Computed values

[r2SCAN] CdCu2SiS4 (space group I-42m): heat of formation = -0.6 eV/atom
[PBE0] GaScO3 (space group C2/m): heat of formation = -2.9 eV/atom
[r2SCAN+rVV10] Mn5O8 (space group C2/m): heat of formation = -2.1 eV/atom
[HSEsol] cubic Rb2S: heat of formation = -1.1 eV/atom [lab value: formation enthalpy = -83.2 kcal/mol (298 K)]
[r2SCAN] Al4Zr2C5 (space group R-3m): heat of formation = -0.5 eV/atom
[r2SCAN+rVV10] Na2PbO2 (space group Pbcn): heat of formation = -1.5 eV/atom
[r2SCAN] cubic AlF3: heat of formation = -3.9 eV/atom [lab value: AlF3 (R-3c): formation enthalpy = -1510 kJ/mol (298 K, Kubaschewski thermochemical tables)]
[HSE06] SnCaI4 (space group P2/m): heat of formation = -1.2 eV/atom